Computed values

- Rb<sub>2</sub>PNO<sub>6</sub> in Pm, monoclinic: SevenNet-0 (machine-learned potential) formation enthalpy -1.56 eV atom⁻¹
- scandium aluminate in R32, rhombohedral, biaxially strained by +2% in the (0001) plane: PET-OMAD-S+D3(BJ) (machine-learned potential) strain energy per atom 10.52 meV per atom, average in-plane stress (tensile positive) 8.510 GPa
- rock-salt aluminum nitride, +3.6% [001]/[110] shear strain: DFT-PBEsol computed direct gap E<sub>g</sub>,dir 5.356 eV [lab value: AlN (F-43m): smallest direct gap 5.93 eV (film, spectroscopic ellipsometry)]
- TiMo<sub>2</sub>WTe<sub>8</sub> in Pmm2, orthorhombic, biaxially strained by +1.5% in the (010) plane: DFT-PBE electronic density of states near the Fermi level (within about 0.4 eV) 0.389 states/eV per atom
- SnSi<sub>2</sub>O<sub>6</sub> in C2, monoclinic, biaxially strained by -1.6% in the (001) plane: SevenNet-0+D3(BJ) (machine-learned potential) strain energy per atom 1.443 meV per atom, average in-plane stress (tensile positive) -1.057 GPa
- Zn3P2 in Ia-3: DFT-PBE (remark: doubtful: the gap is so narrow that the bands may be inverted) harmonic average of the effective mass of holes over crystal directions 0.200 m_0
- TaNbN2 in Imm2, +0.8% biaxial strain in the (001) plane: DFT-PBEsol electronic density of states near the Fermi level (within about 0.2 eV) 0.065 states/eV per atom, strain energy per atom 3.075 meV per atom, average in-plane stress (tensile positive) 6.043 GPa
- Sc<sub>2</sub>InGaO<sub>6</sub> in Cm, monoclinic, biaxially strained by +1.2% in the (001) plane: DFT-PBEsol volume per atom 12.0 Å3/atom
- BiTaC<sub>2</sub> in P6<sub>3</sub>mc, hexagonal: PBE+D3(BJ) (remark: without LO-TO splitting) ω<sub>max</sub>(Γ) 743 cm^-1
- Na3Ag3O2I2 in P-4m2, -2% biaxial strain in the (001) plane: DFT-PBEsol volume per atom 19.0 Å3/atom
- Li2WO4 in Fd-3m, +2.4% biaxial strain in the (001) plane: DFT-PBEsol strain energy per atom 3.087 meV per atom, average in-plane stress (tensile positive) 2.098 GPa
- K2MnS2 in Ibam, -1.6% uniaxial strain along [100]: DFT-PBEsol harmonic average of the effective mass of holes over crystal directions 0.940 m_0, largest atomic spin magnetic moment 4.056 Bohr magnetons, strain energy per atom 0.606 meV per atom, longitudinal stress in uniaxial tension (+) or compression (−) -0.372 GPa [lab value: unstrained K2MnS2 (orthorhombic K2MnS2 type, Ibam): ordered moment 2.279 μB (single crystal, for Mn, 4 K, single-crystal neutron diffraction)]
- AlB<sub>3</sub>N<sub>4</sub> in Imm2, orthorhombic: DFT (LDA) (remark: doubtful: it includes the strain energy of another functional's geometry) formation enthalpy -1.28 eV atom⁻¹
- Ba<sub>2</sub>SeI<sub>2</sub> in Ibam, orthorhombic: MACE-MPA-0+D3(BJ) (machine-learned potential) formation enthalpy -2.02 eV atom⁻¹
- LiAgCl<sub>2</sub> in P4/mmm, tetragonal: DFT-r2SCAN (remark: doubtful: it includes the strain energy of another functional's geometry) formation enthalpy -1.13 eV atom⁻¹
- GeHfO4 in Cmmm: rSCAN computed direct gap E<sub>g</sub>,dir 2.233 eV